Compound & Space group & System & Theory & Remark & Result & experiment \\
\hline
inverse Heusler Mn2CoAl & F-43m, No. 216 & - & DFT (PBEsol) & doubtful & highest spin moment of any atom 2.404 Bohr magnetons & - \\
monoclinic InGa5P2As4 & Cm, No. 8 & point defect Ga_As^{0} (site 2 of 4), pure-element reservoirs, 36-atom supercell & HSE06 hybrid DFT & doubtful: it includes the strain energy of another functional's geometry & E_form 2.28 eV & - \\
orthorhombic Se (selenium) & P2_12_12_1, No. 19 & point defect v_Se^{0} (site 1 of 4), pure-element reservoirs, 32-atom supercell & r2SCAN-L & doubtful: it includes the strain energy of another functional's geometry & E_form 0.06 eV & - \\
orthorhombic BaNiGa2 (001) & Cmcm, No. 63 & slab thickness = 3.5 Å & r2SCAN meta-GGA & - & calculated energy gap 0.00 eV & - \\
tetragonal Cr3Ru & P4/mmm, No. 123 & point defect W_Cr (13-fold site), 1-in-24 replacement & DFT (PBEsol) & - & unit cell dimension a 2.854 Å; unit cell dimension c 5.882 Å; mean dopant–neighbour distance over the 13 closest atoms 2.678 Å; lattice volume change on a per-atom basis 1.351 % & - \\
Mn2Pd4InSn & R-3m & neutral In vacancy, 32-atom cell, from the pure elements & SCAN+rVV10 & doubtful: it includes the strain energy of another functional's geometry & E_form 2.45 eV & - \\
tetragonal BaMgGaSn2 (100) & I-4m2, No. 119 & slab thickness = 4.7 Å & MS0 & - & electronic density of states near the Fermi level (within about 0.2 eV) 0.883 states/eV per atom & - \\
monoclinic SnSb3Te6 & Cm, No. 8 & - & r2SCAN+D3(BJ) & - & unit cell dimension a 20.76 Å; b-axis length 4.244 Å; unit cell dimension c 7.386 Å; mass density 6.424 g/cm^3; mean nearest-neighbour (NN) spacing 3.007 Å; ∠(a, c) of the conventional cell 96.98 ° & - \\
tetragonal BeGeSb2 (110) & I-42d, No. 122 & slab thickness = 8.2 Å & DFT (PBEsol) & - & specific surface energy 0.78 J m⁻² & - \\
tetragonal UPTe (100) & I4/mmm, No. 139 & slab thickness = 6.0 Å & HSE06 hybrid DFT & doubtful: it includes the strain energy of another functional's geometry & specific surface energy 0.71 J m⁻² & - \\
YZrMo4 & F-43m & neutral Y vacancy, 24-atom cell & HSE06 hybrid DFT & - & electronic density of states near the Fermi level (within about 0.4 eV) 0.857 states/eV per atom & - \\
triclinic Ti2PdS6 & P-1, No. 2 & two-dimensional structure, N = 2 layers & r2SCAN+D3(BJ) & - & energy of cleavage 0.46 J m⁻² & - \\
orthorhombic AgGaS2 (silver gallium sulfide) & Pmn2_1, No. 31 & (100)-oriented surface, slab thickness = 7.8 Å & DFT (PBEsol) & - & calculated direct gap Eg,dir 1.609 eV & bulk AgGaS2 (I-42d): band gap = 2.73 eV \\
Mg3Pb3S4Se2 & C2 & - & r2SCAN50 & - & calculated max. energy gap near EF 3.724 eV; calculated HOMO-LUMO energy gap ΔEHL 3.724 eV & - \\
orthorhombic Cu2GeS3 (copper germanium sulfide) & Imm2, No. 44 & point defect Na_Cu, x_Na = 25% & TASK & - & electronic density of states near the Fermi level (within about 0.4 eV) 0.064 states/eV per atom & - \\
monoclinic Ti8C2N3 & C2/m, No. 12 & point defect v_N^{0} (site 2 of 2), supercell of 26 atoms & HSE06 hybrid DFT & - & electronic density of states near the Fermi level (within about 0.4 eV) 0.428 states/eV per atom & - \\